Calculated properties

Q: What does GW (G0W0 from PBE) give for orthorhombic perovskite BTO ((001)-plane biaxial strain: +2%)?
A: The calculated smallest direct gap is 3.973 eV.
When unstrained BaTiO3 (P4mm) is measured, the smallest direct gap is 3.05 eV (298 K, optical absorption).

Task: estimate the DFT-LDA result for RbNaGeAs2 [Ima2] (on the lattice of KNaGeAs2).
Answer: calculated smallest direct gap 0.640 eV

Task: estimate the GGA-PBE result for cubic AlSb (aluminum antimonide) [F$\bar{4}$3m].
Answer: calculated smallest direct gap 1.296 eV
Measurements on AlSb (F-43m) find a smallest direct gap of 2.22 eV.

Q: What does HSE06 hybrid DFT give for monoclinic ordered Sn$_{0.25}$Si$_{0.75}$O$_2$ [C2]?
A: The calculated smallest direct gap is 5.295 eV.

Task: estimate the GGA-PBEsol result for monoclinic scandium aluminum gallium oxide (Sc$_2$AlGaO$_6$) [Cm] (P = 8 GPa).
Answer: calculated smallest direct gap 3.048 eV

Q: What does HSE06 hybrid DFT give for monoclinic AsSbSe$_2$Te [P2/m] (remark: doubtful: the step to a band edge, which was taken from another method's bands, may not hold here)?
A: The calculated smallest direct gap is 0.415 eV.

Task: estimate the GW (G0W0 from PBE) result for trigonal ordered InSe$_{0.25}$S$_{0.75}$ [P3m1].
Answer: calculated smallest direct gap 1.293 eV

Task: estimate the HSE06@PBE result for InAlBN3 [Cm].
Answer: calculated smallest direct gap 2.928 eV

Task: estimate the B3LYP result for tetragonal rubidium magnesium scandium nitride (RbMgScN$_2$) [P$\bar{4}$m2].
Answer: calculated smallest direct gap 3.594 eV

Q: What does rev-vdW-DF2 give for monoclinic Sn$_2$Ge$_2$SSe$_3$ [Pm] (uniaxially strained by -2.4% along [100])?
A: The calculated smallest direct gap is 0.769 eV.

Q: What does PBE0 give for orthorhombic Pb$_2$ZrTiO$_6$ (PZT 50/50) [Pmm2]?
A: The calculated smallest direct gap is 4.328 eV.

Q: What does TPSS give for spinel hafnium(IV) nitride?
A: The calculated smallest direct gap is 1.118 eV.
As measured, Hf3N4 (I-43d) has a band gap of 2.05 eV (soft X-ray absorption and emission spectroscopy).

Q: What does PBE+D3(BJ) give for rock salt lithium bromide [Fm$\bar{3}$m] (P = 1 GPa)?
A: The calculated smallest direct gap is 5.382 eV.
Measurements on LiBr (rock salt, Fm-3m) at ambient pressure find a band gap of 7.6 eV (mostly low-temperature values).

Q: What does HSE06@PBE give for R-Nb2O5 [C2/m] (+2% uniaxial strain along [100])?
A: The calculated smallest direct gap is 4.715 eV.
In the lab, unstrained Nb2O5 (orthorhombic, Pbam) shows a band gap of 3.5 eV.

Q: What does HSE06@PBE give for perovskite cesium cadmium fluoride ((111)-plane biaxial strain: +2%)?
A: The calculated smallest direct gap is 6.124 eV.

Q: What does PBEsol+D3(BJ) give for trigonal ordered Cd$_{0.8}$Hg$_{0.2}$S [P3m1]?
A: The calculated smallest direct gap is 0.729 eV.